{"formula": "UPS", "sg": "P4/nmm", "xc": "PET-OMat-S (machine-learned potential)", "V/N [Å³ per atom]": 18.6, "experiment": "volume = 19.34 Å³/atom (diffraction)"}
{"formula": "ordered CsPbAs0.5P0.5", "sg": "R3m", "case": "1:1 superlattice", "xc": "HSE", "calculated energy gap [eV]": 0.79}
{"formula": "Zr2CN", "sg": "Pmmm", "case": "3:3 superlattice", "xc": "r²SCAN", "ρ [g/cm³]": 6.868, "average nearest-neighbor distance [Å]": 2.298, "lattice constant a [Å]": 3.294, "cell length b [Å]": 4.650, "c lattice constant [Å]": 9.870, "avg. distance from N to its 6 NNs [Å]": 2.333}
{"formula": "Hf2Zr2CN2", "sg": "I-4m2", "case": "1:1 superlattice", "xc": "r²SCAN", "E_form [eV per atom]": -1.43}
{"formula": "Hf2Fe7", "sg": "C2/m", "xc": "r²SCAN", "net spin moment [μB/atom]": 1.67}
{"formula": "Al2SbAs", "sg": "Cmmm", "case": "3 + 3 superlattice", "xc": "GGA-PBEsol", "median optical transition energy E_med [eV]": 3.734}
{"formula": "LiTlBr2Cl2", "sg": "P21/m", "case": "2:2 superlattice", "xc": "PET-OMat-S+D3(BJ) (machine-learned potential)", "E_form [eV per atom]": -1.23}
{"formula": "LiCa2CuO4", "sg": "P4/mmm", "xc": "HSE", "lattice constant a [Å]": 5.387, "c lattice constant [Å]": 3.170, "ρ [g/cm³]": 3.874, "average nearest-neighbor distance [Å]": 2.011, "avg. distance from Ca to its 8 NNs [Å]": 2.479}